Computed values

Q: What does PBEsol give for PtPdGe2 (Pmc21)?
A: The volume is 16.0 Å³ per atom.

Q: What does vdW-DF-cx give for 2H-MoTe2?
A: The volume is 25.5 Å³ per atom.
Experimentally, MoTe2 (P63/mmc) has a volume of 24.96 Å³/atom (diffraction).

Q: What does PBE+D3(BJ) give for Bi2Sb2Se3Te3 (Cm)?
A: The volume is 30.3 Å³ per atom.

Q: What does PBEsol give for Ta3WV2C6 (P-6)?
A: The volume is 10.8 Å³ per atom.

Q: What does r²SCAN give for TaNbN2 (Pm)?
A: The volume is 11.4 Å³ per atom.

Q: What does PBEsol give for rock-salt GeTe?
A: The volume is 25.6 Å³ per atom.
In the lab, GeTe (Fm-3m) shows a volume of 27.27 Å³/atom (diffraction).

Q: What does SevenNet-0+D3(BJ) (machine-learned potential) give for Ta5NbO15 (P1)?
A: The volume is 13.1 Å³ per atom.

Task: estimate the SevenNet-0+D3(BJ) (machine-learned potential) result for ferroelectric LiTaO3 (R3c).
Answer: volume 10.6 Å³ per atom
In experiments on LiTaO3 (R3c), the volume is 10.56 Å³/atom (diffraction).

Q: What does PET-OMat-S (machine-learned potential) give for InGa4As5 (I-4)?
A: The volume is 24.9 Å³ per atom.

Task: estimate the LDA result for Al2CdSe4 (Fd-3m).
Answer: volume 22.1 Å³ per atom
Measurements on Al2CdSe4 (I-4) find a volume of 25.20 Å³/atom (diffraction).

Q: What does EAM (force field) give for Al2Cu (P-3m1) (remark: doubtful: it relaxed to a cell whose proportions differ from the given one's by over 8%)?
A: The volume is 15.2 Å³ per atom.
Experiment gives Al2Cu (I4/mcm) a volume of 14.96 Å³/atom (diffraction).

Task: estimate the LDA result for BiSbCl8 (Immm) (remark: doubtful: the cells may differ in a second way, such as a distortion that only some of them made, so their differences needn't come from the stated change).
Answer: volume 25.6 Å³ per atom

Q: What does EAM (force field) give for TaCo3 (R-3m)?
A: The volume is 12.3 Å³ per atom.
When it is measured, the volume is 12.21 Å³/atom (diffraction).

Task: estimate the MEAM (force field) result for Co2Fe2Mn (C2/m).
Answer: volume 11.5 Å³ per atom

Q: What does PBE give for In4P2AsSb (Cm)?
A: The volume is 29.5 Å³ per atom.

Task: estimate the PET-OMAD-S (machine-learned potential) result for TiIn2MgN4 (P-6m2).
Answer: volume 13.2 Å³ per atom

Q: What does LDA give for Zn4SeS3 (P-43m)?
A: The volume is 19.5 Å³ per atom.

Task: estimate the PET-OMat-S (machine-learned potential) result for ZnMg4S3Se2 (Cm).
Answer: volume 23.9 Å³ per atom

Q: What does PET-OMat-S (machine-learned potential) give for AlLiS2 (P3m1)?
A: The volume is 20.1 Å³ per atom.

Task: estimate the PBE result for Pb4S2SeTe (R3m).
Answer: volume 29.8 Å³ per atom

Q: What does PET-MAD-S 1.6+D3(BJ) (machine-learned potential) give for Al4RuOs (C2/m)?
A: The volume is 13.6 Å³ per atom.

Task: estimate the PBE+D3 result for CdZn3Mg2O6 (Cm).
Answer: volume 12.8 Å³ per atom

Q: What does PBEsol give for orthorhombic RuB2?
A: The volume is 8.8 Å³ per atom.
When it is measured, the volume is 8.97 Å³/atom (diffraction).

Q: What does PBEsol give for Zn2CdMgS4 (P3m1)?
A: The volume is 21.4 Å³ per atom.